{"formula": "orthorhombic titanium(III) oxyfluoride", "sg": "Pca2₁", "xc": "r2SCAN+U", "calculated E_gap [eV]": 0.73}
{"formula": "hexagonal Ca₃Mn₃SnGe₂", "sg": "P6̄2m", "xc": "r²SCAN", "calculated E_gap [eV]": 0.00}
{"formula": "Ca2NH", "sg": "Fd-3m", "xc": "HSE", "calculated E_gap [eV]": 2.44}
{"formula": "NbV2Si", "sg": "Ama2", "xc": "r²SCAN", "calculated E_gap [eV]": 0.00}
{"formula": "tetragonal potassium metaborate", "sg": "I4̄2d", "xc": "DD-r2SCANH", "calculated E_gap [eV]": 10.39}
{"formula": "defect stannite zinc indium selenide", "sg": "I4̄2m", "xc": "DD-RSH-CAM with spin-orbit coupling", "calculated E_gap [eV]": 2.06, "expt.": "ZnIn2Se4 (I-42m): band gap = 1.82 eV (film, 293 K, optical absorption)"}
{"formula": "orthorhombic BCTSe", "sg": "Ama2", "xc": "HSE", "calculated E_gap [eV]": 1.57, "expt.": "band gap = 1.72 eV (orthorhombic)"}
{"formula": "hexagonal KRuO₃", "sg": "P6₃/mmc", "xc": "HSE", "calculated E_gap [eV]": 2.39}
{"formula": "Cs3LuCl6", "sg": "P21/c", "xc": "HSE", "calculated E_gap [eV]": 6.45}
{"formula": "wolframite-type FeVO4", "sg": "P2/c", "xc": "HSE", "calculated E_gap [eV]": 2.82, "expt.": "FeVO4 (phase I, P-1): band gap = 2.1 eV"}
{"formula": "orthorhombic silver copper sulfide", "sg": "Pbcm", "xc": "r2SCANh", "calculated E_gap [eV]": 1.49, "expt.": "AgCuS (room-temperature orthorhombic (beta), Cmc21): band gap = 1.25 eV (powder, 300 K, diffuse reflectance)"}
{"formula": "cubic Y₂MgSe₄", "sg": "Fd3̄m", "xc": "GGA-PBE", "calculated E_gap [eV]": 1.33}
{"formula": "orthorhombic ZrTiN₂Cl₂", "sg": "Pmm2", "xc": "GGA-PBE", "calculated E_gap [eV]": 1.01}
{"formula": "tetragonal Mg₂Ag", "sg": "I4/mcm", "xc": "r²SCAN", "calculated E_gap [eV]": 0.00}
{"formula": "monoclinic calcium bromide", "sg": "C2/c", "xc": "HSE", "calculated E_gap [eV]": 5.81}
{"formula": "cubic Ba₂AgReO₆", "sg": "Fm3̄m", "xc": "DD-r2SCANH with spin-orbit coupling", "calculated E_gap [eV]": 2.52}